First-principles data

[MS1] monoclinic ordered Cd0.625Zn0.375S0.875Te0.125 [Cm], neutral O_i, 32-atom host supercell: calculated widest gap near the Fermi level = 1.530 eV, calculated gap between filled and empty levels = 1.530 eV
[BLYP] monoclinic Ru2O5 [C2/c]: density of states within about 0.4 eV of the Fermi level = 0.641 states/eV per atom
[PBEsol] pyrite-type stannic oxide, P_O, substituted fraction x = 1/16: substitution energy = 5.23 eV
[PBEsol] Cr4Hf2Ge5 [Ibam]: density of states within about 0.4 eV of the Fermi level = 0.783 states/eV per atom
[r2SCAN+D4] delafossite copper(I) gallium oxide [R-3m]: calculated band gap = 1.34 eV [lab value: band gap 2.55 eV (powder, optical absorption)]
[TM] monoclinic W2Co3Pt4 [C2/m]: net magnetic moment = 0.36 μB per atom
[PBEsol] monoclinic GeTaO3 [C2]: highest zone-centre vibration of the computed cell = 783.9 cm⁻¹
[HSE06] ilmenite-type calcium tin oxide, Ag_Ca, substituted fraction x = 1/8: calculated widest gap near the Fermi level = 2.548 eV, calculated gap between filled and empty levels = 1.105 eV, net spin moment of the cell = 1 μB, largest spin moment on one atom = 0.479 μB [lab value: undoped CaSnO3 (R-3): band gap 4.4 eV (powder, optical absorption)]
[HSE06] KICl2 [C2/c], neutral Cl vacancy, 32-atom cell (remark: doubtful): calculated widest gap near the Fermi level = 1.984 eV
[PBEsol] monoclinic CdN6 [C2]: volume = 14.5 Å³ per atom
[MACE-MPA-0 (machine-learned potential)] β-B3Si: formation energy = -0.07 eV per atom
[LDA] rhombohedral MgBiO3 [R3], Be_Mg (site 1 of 2), substituted fraction x = 1/8: calculated widest gap near the Fermi level = 0.874 eV, calculated gap between filled and empty levels = 0.874 eV
[TM] monoclinic K2BiSbS2Se2 [Cm] (remark: doubtful: it includes the strain energy of another functional's geometry): energy of mixing from KBiSSe and KSbSSe in the Cm structure = 2.297 meV/atom
[PBEsol] tetragonal Hf2MoRu(110) surface [P4/mmm], 6.8 Å thick: density of states within about 0.2 eV of the Fermi level = 1.423 states/eV per atom
[MACE-MPA-0 (machine-learned potential)] tetragonal SrCo2N2 [I4/mcm] (remark: doubtful: the cell is unstable against strain in DFT): elastic constant C11 = 165.2 GPa, elastic constant C12 = 223.2 GPa, elastic constant C13 = 24.11 GPa, elastic constant C33 = 75.33 GPa, elastic constant C44 = 8.60 GPa
[PET-OMAD-S (machine-learned potential)] Y2Pt3CuGa4 [C222], Hf substituting for Y, 1 in 6 (remark: doubtful: it relaxed to a cell whose proportions differ from the given one's by over 8%): substitution energy = 1.23 eV